Experimentally, LiSrAlF6 (P-31c) has a Young's modulus of 109 GPa (trigonal, 300 K).
Q: What does HSEsol give for lithium strontium hexafluoroaluminate (LiSAF)?
A: The effective isotropic shear modulus μ is 32.9 GPa, the isotropic Young's modulus is 84.7 GPa, the ν (polycrystalline) is 0.287, the elastic modulus C11 is 106 GPa, the elastic modulus C12 is 40.0 GPa and the elastic modulus C13 is 49.1 GPa.

Measurements on TmIn3 (Pm-3m) find a = 4.455 Å (diffraction).
Q: What does r²SCAN0 give for L12 TmIn3?
A: The lattice constant a is 4.562 Å.

Experiment gives Al1 Ge1 Nd1 (I41md) a = 4.226, c = 14.604 Å (tetragonal LaPtSi type, 20 K, neutron powder diffraction).
Q: What does revTPSS give for Al1 Ge1 Nd1 in I4_1md, no. 109?
A: The lattice constant a is 4.216 Å and the unit-cell edge length c is 14.670 Å.

When V2AlC (P63/mmc) is measured, the bulk modulus is 152 GPa (sound velocities).
Q: What does vdW-DF3-opt2 give for vanadium aluminium carbide MAX phase in P6_3/mmc, no. 194?
A: The K0 is 179 GPa.